Crystal	Space group	System	experimental value	Theory	Remark	Result
rock-salt KF	-	-	volume = 19.11 Å³/atom (diffraction)	vdW-DF2	-	V/N 19.6 Å³ per atom
alpha-WSi2	-	-	formation enthalpy = -92 kJ/mol (MoSi2-type, C11b, 298 K)	PBE	-	heat of formation -0.34 eV per atom
TlTaS3	Pnma	-	optical gap = 0.78 eV (at an unstated temperature)	vdW-DF-cx	-	calculated minimum direct energy gap 0.30 eV
C15 NbCo2	-	-	-	MS2	in its own antiferromagnetic order	magnetization M 0.00 Bohr magnetons per atom
tetragonal Fe2B	I4/mcm, #140	-	volume = 9.24 Å³/atom (diffraction)	rev-vdW-DF2	-	V/N 8.8 Å³ per atom
Rb3Ti3O(PO4)3(P2O7)	Pca2_1, #29	on the r2SCAN structure	band gap = 3.54 eV (orthorhombic, UV-Vis diffuse reflectance)	r2SCAN with independent particles and HSE06's gap, where absorption reaches 1 per μm	-	calculated optical gap E_opt 4.60 eV
Cs2Hg6S7	P4_2nm, #102	on the r2SCAN+rVV10 structure	band gap = 1.61 eV	G0W0 from r2SCAN	-	calculated minimum direct energy gap 1.73 eV
stibiocolumbite (NbSbO4)	-	-	band gap = 3.1 eV (powder, diffuse reflectance)	B3LYP	-	calculated band-gap energy 4.07 eV
PbFCl-type BaClF	-	-	a = 4.394 Å (PbFCl type)	HSE06+D3	-	unit-cell edge length a 4.347 angstrom; lattice constant c 7.187 angstrom
NbI5	P-1, #2	on the r2SCAN+rVV10 structure	-	G0W0 from HSE06	-	calculated minimum direct energy gap 1.77 eV
skutterudite CoSb3	-	-	shear modulus = 57 GPa (skutterudite, 298 K, 95% dense), Young's modulus = 136 GPa (skutterudite, 298 K, 99% dense), Poisson's ratio = 0.2 (skutterudite, 298 K, 99% dense)	OFR2	-	orientation-averaged shear modulus G 65.5 GPa; tensile modulus (isotropic) 160 GPa; orientation-averaged Poisson's ratio 0.223; elastic constant C11 206 GPa; elastic constant C12 41.4 GPa; elastic constant C13 41.4 GPa
calcite-type NiCO3	-	-	a = 4.602, c = 14.729 Å (calcite structure, powder, 300 K, energy-dispersive XRD)	r2SCAN	-	lattice constant c 14.645 angstrom
LaIr3	R-3m, #166	-	-	r2SCAN+D4	-	heat of formation -0.57 eV per atom
orthorhombic IrSi	-	-	a = 5.546 Å (powder, on the paper's own axes)	PBE0	-	unit-cell edge length a 5.567 angstrom; unit cell dimension b 3.127 angstrom; lattice constant c 6.373 angstrom
Li2O	Fm-3m, #225	-	formation enthalpy = -599.1 kJ/mol, or -2.07 eV/atom (anti-CaF2 type)	PET-OMATPES (a learned potential that was trained on r2SCAN), at its own relaxed structure and not DFT's	-	heat of formation -2.02 eV per atom
euclase (BeAlSiO4(OH))	-	-	c = 4.633 Å (euclase, monoclinic, single crystal, 300 K, P21/a setting, single-crystal XRD, on the paper's own axes)	r2SCAN	-	unit-cell edge length a 4.629 angstrom; unit cell dimension b 14.327 angstrom; lattice constant c 4.780 angstrom; unit-cell angle β 100.27 deg